Within HSE06, Zn2Mg2S3Se (space group P3m1) is found to have a density of 3.319 g/cm³, a mean distance to the nearest neighbour of 2.391 Å, a lattice constant a of 3.980 Å, a lattice constant c of 12.93 Å and a mean distance from the Zn site to its 4 nearest neighbours of 2.412 Å.
Within LDA, Ti2N2O (space group I4/mmm) is found to have a lowest optical phonon at the zone centre (negative if imaginary) of 201.2 cm⁻¹.
Within HSE06, Al3GaAs2Sb2 (space group P-4m2) (lattice parameters set to GaAl3P2Sb2 values) is found to have a theoretical band gap of 1.46 eV.
Within LDA, Ga4InNAs4 (space group R3m) is found to have a volume of 20.6 Å³/atom.
InPd3 (space group P63/mmc) was studied in PBEsol, where its energy of formation equals -0.45 eV/atom. Measurements on InPd3 (I4/mmm) find a formation enthalpy of -212.6 kJ/mol, or -0.5509 eV/atom (powder, 320 K, liquid-tin solution calorimetry).
Within mBEEF, LaY2O4I (space group P4/mmm) is found to have an energy of formation of -3.47 eV/atom.
Within SOGGA, Zn3Cd3SeTe5 (space group P3m1) (P = 1.5 GPa) is found to have a volume of 28.8 Å³/atom.
Within r²SCAN, TiZr2C (space group P-6m2) is found to have an energy of formation of -0.51 eV/atom.
Within r²SCAN, Al6Mn3V2Nb (space group Imm2) is found to have a volume of 13.2 Å³/atom.
SrF2 (space group P-62m) was studied in HSE06, where its theoretical band gap equals 9.04 eV.
AlZn3GaSe6 (space group R3m) was studied in BEEF-vdW, where its energy of formation equals -0.64 eV/atom.
Within PET-OMat-S (machine-learned potential), PbOsBe (space group I4mm) is found to have a lowest optical phonon at the zone centre (negative if imaginary) of 61.04 cm⁻¹.
TiBaS3 (space group R-3c) (lattice parameters set to BaHfS3 values) was studied in r2SCANh, where its theoretical smallest direct gap equals 0.846 eV. When unstrained TiBaS3 (quasi-1D hexagonal, P63cm) is measured, the band gap is 0.28 eV (optical absorption).
Within PBEsol, Pd8Zr (space group I4/mmm) is found to have a theoretical band gap of 0.00 eV.
SrBaH3I (space group C2/m) (lattice parameters set to BaSrH3Br values) was studied in PBEsol, where its static permittivity equals 10.4.
Within PBEsol, CdZnGe2Bi4 (space group I-4) (-4.5% biaxial strain in the (001) plane) is found to have a lowest optical phonon at the zone centre (negative if imaginary) of 12.96 cm⁻¹.
CuYBaSe3 (space group Cmcm) (-3% (001) biaxial strain) was studied in r²SCAN, where its longest distance from Se to its first shell of neighbours equals 2.847 Å and its strain normal to the (001) plane equals 1.557 %.
Within PBEsol, AlGaScN3 (space group I4mm) (P = 16 GPa) is found to have a volume of 9.2 Å³/atom.
Within r2SCAN+rVV10, VMoTe4 (space group P-6m2) is found to have a volume of 25.9 Å³/atom.
Mg2Na2PSb (space group P4mm) was studied in PBEsol, where its elastic Debye temperature equals 300.0 K.
Within SevenNet-l3i5+D3(BJ) (machine-learned potential), As2Se3 (space group P-3m1) is found to have a volume of 23.1 Å³/atom. As measured, As2Se3 (P21/c) has a volume of 25.93 Å³/atom (diffraction).
Within WC, CdRh2Ba (space group R-3m) is found to have a density of states within about 0.2 eV of the Fermi level of 0.679 states/eV per atom.
Within rev-vdW-DF2, SnPt2Rh (space group P4/mmm) (+2.4% [110] uniaxial strain) is found to have a theoretical band gap of 0.00 eV.
Within PET-OMAD-S (machine-learned potential), GaY (space group Cmcm) is found to have a shear modulus (Hill average) of 38.08 GPa, a Young's modulus (Hill average) of 95.45 GPa, a Poisson's ratio (Hill average) of 0.253, a longitudinal speed of sound in a polycrystal of 4.498 km/s, a transverse speed of sound in a polycrystal of 2.586 km/s and an elastic Debye temperature of 300.1 K.
Zn2Ni3Ca (space group P6/mmm) was studied in PBEsol, where its bulk modulus equals 117 GPa.
Within PBEsol, Ta4RuCo (space group I422) is found to have a lowest optical phonon at the zone centre (negative if imaginary) of 87.64 cm⁻¹.
Within r²SCAN, BaLaZr2O5 (space group P4/mmm) is found to have a resistivity from phonons at 300 K (in the basal plane) of 77.68 μΩ cm, a resistivity from phonons at 300 K (along c) of 383.3 μΩ cm, an electron-phonon coupling constant λ of 0.566 and an electrons' mean free path at 300 K of 3.606 nm.
ZnLa2BaSe5 (space group I4/mcm) (lattice parameters set to BaLa2ZnS5 values) was studied in r²SCAN (remark: doubtful), where its static permittivity equals 16.5.
B4 MgSe (-0.75% (11-20) biaxial strain) was studied in PET-OMat-S (machine-learned potential), where its energy relative to the unstrained cell equals 0.551 meV/atom and its mean in-plane stress, positive in tension equals -0.444 GPa.
Within r²SCAN, alpha-GaAgO2 (+1.5% shear, axes [11-20] and [0001]) is found to have a theoretical band gap of 1.09 eV. Experimentally, unstrained GaAgO2 (α, R-3m) has a band gap of 2.4 eV.
RuPdF6 (space group R-3) (-1% (0001) biaxial strain) was studied in PBEsol, where its lowest optical phonon at the zone centre (negative if imaginary) equals 133.0 cm⁻¹.
AlInAuAgS2Se2 (space group C2) was studied in LAK (remark: doubtful), where its hole mass (harmonic mean over directions) equals 1.286 m_e.